SevenNet-l3i5 (machine-learned potential) predicts that Bi3Mn6S2Se [C2/m] has a V/N of 18 Å³/atom.
optB88-vdW gives I2Sr2Te [P-3m1] a V/N of 42 Å³/atom.
OFR2 gives Ge2LaPdSi [I4mm] a V/N of 19 Å³/atom.
r2SCAN+rVV10 gives W4SeTe7 [Cm] (-0.8% uniaxial strain along [001]) a V/N of 25 Å³/atom.
r2SCAN gives alpha-SSn [Pnma] (under biaxial strain of +3% in the (001) plane) a V/N of 26 Å³/atom. As measured, unstrained SSn (Pnma) has a volume of 24.54 Å³/atom (diffraction).
PBEsol predicts that HfO3Sr [Cmcm] (under biaxial strain of -1.5% in the (001) plane) has a V/N of 13 Å³/atom.
GAM gives CTi2 [P-3m1] a V/N of 13 Å³/atom.
r2SCAN+SOC predicts that Ag2GeSe2Te2Zn [C2] has a V/N of 28 Å³/atom.
PET-OMat-S (machine-learned potential) predicts that Cl6K2Ti [P-3m1] has a V/N of 28 Å³/atom. In experiments on Cl6K2Ti (Fm-3m), the volume is 26.08 Å³/atom (diffraction).
PET-MAD-S 1.6 (machine-learned potential) predicts that BaCuAs2 [Cmcm] (-1% biaxial strain in the (001) plane) has a V/N of 22 Å³/atom.
r2SCAN predicts that Ga3Ge2Y3Zn [P-62m] has a V/N of 20 Å³/atom.
PBEsol gives GaScSr [P4/nmm] a V/N of 28 Å³/atom.